GaSbO4 [P2/c]
functional: DFT-r2SCAN
density: 6.694 g/cm³
mean distance to the nearest neighbour: 1.957 Å
lattice constant a: 4.543 Å
lattice constant b: 5.557 Å
lattice constant c: 5.022 Å
β of the conventional cell: 90.67 °
experiment: GaSbO4 (tetragonal, P42/mnm): density 6.57 g/cm³

Ti$_{3}$Ta$_{2}$NbMn$_{3}$Ru$_{3}$ [#35]
functional: DFT-r2SCAN
density: 10.29 g/cm³
mean distance to the nearest neighbour: 2.626 Å
lattice constant a: 4.328 Å
lattice constant b: 12.98 Å
lattice constant c: 6.123 Å
mean distance from Nb to its 14 nearest neighbours: 2.834 Å

hcp palladium [#194]
functional: DFT-PBEsol
density: 12.09 g/cm³
mean distance to the nearest neighbour: 2.718 Å
lattice constant a: 2.718 Å
lattice constant c: 4.569 Å
mean distance from the Pd site to its 12 nearest neighbours: 2.745 Å
experiment: Pd (Fm-3m): density 11.995 g/cm³ (293 K, X-ray)

Pb$_{3}$Te$_{4}$ [#166]
functional: r2SCAN+rVV10
density: 7.915 g/cm³
mean distance to the nearest neighbour: 3.131 Å
lattice constant a: 4.457 Å
lattice constant c: 41.41 Å
mean distance from the Pb site to its 6 nearest neighbours: 3.190 Å

PbBi$_{2}$O$_{4}$ [#166]
functional: r2SCAN+rVV10
density: 8.450 g/cm³
mean distance to the nearest neighbour: 2.182 Å
lattice constant a: 3.958 Å
lattice constant c: 29.95 Å
mean distance from the Pb site to its 6 nearest neighbours: 2.580 Å

SrPd [#166]
functional: DFT-r2SCAN
density: 4.721 g/cm³
mean distance to the nearest neighbour: 2.904 Å
lattice constant a: 4.491 Å
lattice constant c: 23.45 Å
mean distance from the Pd site to its 3 nearest neighbours: 2.593 Å

HfZrB$_{4}$ [#47], 1 + 1 superlattice
functional: DFT-r2SCAN
density: 8.589 g/cm³
mean distance to the nearest neighbour: 2.051 Å
lattice constant a: 3.151 Å
lattice constant b: 3.516 Å
lattice constant c: 5.461 Å
mean distance from Zr to its 12 nearest neighbours: 2.534 Å

CdHgZn$_{4}$Se$_{6}$ [#156]
functional: DFT-HSE06
density: 5.772 g/cm³
mean distance to the nearest neighbour: 2.510 Å
lattice constant a: 4.127 Å
lattice constant c: 20.45 Å
mean distance from the Se site to its 4 nearest neighbours: 2.539 Å

Ru$_{4}$AlGa$_{3}$ [#229]
functional: DFT-r2SCAN
density: 9.893 g/cm³
mean distance to the nearest neighbour: 2.594 Å
lattice constant a: 5.991 Å
mean distance from Al to its 8 nearest neighbours: 2.594 Å
mean distance from Ga to its 8 nearest neighbours: 2.594 Å

Y$_{2}$LuAlO [#123]
functional: DFT-r2SCAN
density: 6.416 g/cm³
mean distance to the nearest neighbour: 2.515 Å
mean distance from Y to its 2 nearest neighbours: 2.375 Å
mean distance from Lu to its 2 nearest neighbours: 2.270 Å

Ca$_{2}$Bi$_{3}$ [#71]
functional: DFT-PBEsol
density: 7.497 g/cm³
mean distance to the nearest neighbour: 3.250 Å
lattice constant a: 4.362 Å
lattice constant b: 7.969 Å
lattice constant c: 9.012 Å
mean distance from the Ca site to its 8 nearest neighbours: 3.376 Å

InAl$_{3}$Sb$_{4}$ [#25]
functional: DFT-r2SCAN
density: 4.607 g/cm³
mean distance to the nearest neighbour: 2.691 Å
lattice constant a: 4.432 Å
lattice constant b: 8.870 Å
lattice constant c: 6.261 Å
mean distance from the Sb site to its 4 nearest neighbours: 2.715 Å

ZrV$_{3}$C$_{4}$ [#221]
functional: DFT-PBEsol
density: 6.197 g/cm³
mean distance to the nearest neighbour: 2.139 Å
lattice constant a: 4.278 Å
mean distance from the V site to its 6 nearest neighbours: 2.139 Å

Y3BiSe4F4 [P3m1]
functional: r2SCAN+D3(BJ)
density: 6.290 g/cm³
mean distance to the nearest neighbour: 2.457 Å
lattice constant a: 8.002 Å
lattice constant c: 4.131 Å
mean distance from Bi to its 3 nearest neighbours: 2.568 Å
mean distance from Y to its 3 nearest neighbours: 2.269 Å

ScInSb$_{2}$Se$_{6}$ [#6]
functional: r2SCAN+D3(BJ)
density: 5.525 g/cm³
mean distance to the nearest neighbour: 2.702 Å
lattice constant a: 6.956 Å
lattice constant b: 3.930 Å
lattice constant c: 9.644 Å
β of the conventional cell: 90.56 °

Ca$_{2}$Pd$_{3}$In [#166]
functional: DFT-r2SCAN
density: 7.026 g/cm³
mean distance to the nearest neighbour: 2.852 Å
lattice constant a: 5.711 Å
lattice constant c: 12.91 Å
mean distance from the In site to its 6 nearest neighbours: 2.710 Å

A15 Fe [Pm-3n], -1.2% biaxial strain in the (001) plane
functional: DFT-r2SCAN
density: 7.879 g/cm³
mean distance to the nearest neighbour: 2.338 Å
shortest distance from Fe to its first shell of neighbours: 2.260 Å
longest distance from Fe to its first shell of neighbours: 2.803 Å
strain normal to the (001) plane: 0.547 %
experiment: unstrained Fe (Im-3m): density 7870 kg/m³ (at STP)

Zn$_{2}$HfTiN$_{4}$ [#10]
functional: DFT-HSE06
density: 8.185 g/cm³
mean distance to the nearest neighbour: 2.142 Å
lattice constant a: 5.306 Å
lattice constant b: 3.117 Å
lattice constant c: 5.394 Å
β of the conventional cell: 110.1 °

tetragonal ErLuV2O8 [I-4]
functional: DFT-PBEsol
density: 6.996 g/cm³
mean distance to the nearest neighbour: 1.822 Å
lattice constant a: 4.973 Å
lattice constant c: 10.98 Å
mean distance from the Er site to its 8 nearest neighbours: 2.330 Å

ZrMoPt$_{4}$ [#47]
functional: DFT-r2SCAN
density: 16.71 g/cm³
mean distance to the nearest neighbour: 2.777 Å
lattice constant a: 2.868 Å
lattice constant b: 3.913 Å
lattice constant c: 8.567 Å
mean distance from the Zr site to its 12 nearest neighbours: 2.856 Å

Pb3SnS2Te2 [P3m1], at 6 GPa
functional: DFT-r2SCAN
density: 8.087 g/cm³
mean distance to the nearest neighbour: 2.823 Å
mean distance from the Pb site to its 4 nearest neighbours: 2.963 Å

Mg5ZnO6 [P31m]
functional: DFT-r2SCAN
density: 3.325 g/cm³
mean distance to the nearest neighbour: 1.966 Å
lattice constant a: 5.665 Å
lattice constant c: 5.083 Å
mean distance from Zn to its 4 nearest neighbours: 1.989 Å
mean distance from Mg to its 4 nearest neighbours: 1.969 Å

CaCuSn [#129]
functional: DFT-r2SCAN
density: 5.302 g/cm³
mean distance to the nearest neighbour: 2.808 Å
lattice constant a: 4.489 Å
lattice constant c: 6.911 Å
mean distance from the Cu site to its 4 nearest neighbours: 2.662 Å

Zr7TiN4 [Imm2]
functional: DFT-r2SCAN
density: 6.557 g/cm³
mean distance to the nearest neighbour: 2.207 Å
lattice constant a: 6.542 Å
lattice constant b: 7.659 Å
lattice constant c: 7.506 Å
mean distance from Zr to its 3 nearest neighbours: 2.265 Å

Fr$_{2}$Cd$_{2}$BrCl$_{5}$ [#38]
functional: DFT-HSE06
density: 4.576 g/cm³
mean distance to the nearest neighbour: 2.892 Å
lattice constant a: 6.642 Å
lattice constant b: 7.672 Å
lattice constant c: 13.22 Å
mean distance from Cd to its 6 nearest neighbours: 2.671 Å

BaPtAs$_{2}$ [#63]
functional: DFT-r2SCAN
density: 8.518 g/cm³
mean distance to the nearest neighbour: 2.768 Å
lattice constant a: 4.691 Å
lattice constant b: 17.18 Å
lattice constant c: 4.667 Å
mean distance from the Pt site to its 5 nearest neighbours: 2.567 Å
experiment: a = 4.66, b = 17.119, c = 4.608 Å (X-ray diffraction, on the paper's own axes)

Mg$_{2}$AsP$_{7}$ [#1]
functional: DFT-HSE06
density: 2.814 g/cm³
mean distance to the nearest neighbour: 2.278 Å
lattice constant a: 5.136 Å
lattice constant b: 5.202 Å
lattice constant c: 7.601 Å
mean distance from P to its 2 nearest neighbours: 2.192 Å

HfAu2Mg [P4/mmm]
functional: DFT-r2SCAN
density: 13.43 g/cm³
mean distance to the nearest neighbour: 2.876 Å
lattice constant a: 3.224 Å
lattice constant c: 7.098 Å
mean distance from the Mg site to its 12 nearest neighbours: 2.983 Å

Ti2PtS4Se2 [P3m1]
functional: r2SCAN+D3(BJ)
density: 5.289 g/cm³
mean distance to the nearest neighbour: 2.440 Å
lattice constant a: 3.505 Å
lattice constant c: 17.03 Å
mean distance from the Ti site to its 6 nearest neighbours: 2.465 Å

BaCa [#59]
functional: DFT-PBEsol
density: 3.079 g/cm³
mean distance to the nearest neighbour: 4.042 Å
lattice constant a: 4.067 Å
lattice constant b: 6.626 Å
lattice constant c: 7.102 Å
mean distance from the Ca site to its 12 nearest neighbours: 4.070 Å

Cd$_{6}$TeSe$_{5}$ [#157]
functional: DFT-r2SCAN
density: 5.546 g/cm³
mean distance to the nearest neighbour: 2.670 Å
lattice constant a: 7.599 Å
lattice constant c: 7.165 Å
mean distance from Se to its 4 nearest neighbours: 2.662 Å
mean distance from Te to its 4 nearest neighbours: 2.818 Å

Pb$_{2}$In$_{2}$O$_{5}$ [#123]
functional: DFT-HSE06
density: 8.609 g/cm³
mean distance to the nearest neighbour: 2.238 Å
lattice constant a: 4.132 Å
mean distance from the Pb site to its first shell of neighbours: 2.919 Å